| crystal | symmetry | case | method | result | expt. |
|---|---|---|---|---|---|
| Heusler NbCo2Al | Fm-3m | - | PBEsol | DOS within ~0.2 eV of E_F 0.353 states/eV per atom; avg. Fermi velocity v_F 3.096 10⁵ m/s; spin polarization around the Fermi energy 52.12 %; largest atomic spin magnetic moment 1.014 Bohr magnetons | ordered moment = 0.67 μB (for Co) |
| La3Rh2In3(0 1 0) surface | C2/m, No. 12 | film thickness 7.2 Å | HSEsol | DOS within ~0.2 eV of E_F 0.579 states/eV per atom | - |
| IrIn2 | I4/mcm, No. 140 | - | mBEEF | DOS within ~0.2 eV of E_F 0.475 states/eV per atom | - |
| RuAl8 | - | (100)-oriented film, film thickness ~13 Å, {110}-oriented with respect to the parent cubic axes, Ti in place of the outermost Al | HISS | DOS within ~0.2 eV of E_F 0.372 states/eV per atom; spin polarization around the Fermi energy -5.78 %; largest atomic spin magnetic moment 1.330 Bohr magnetons | - |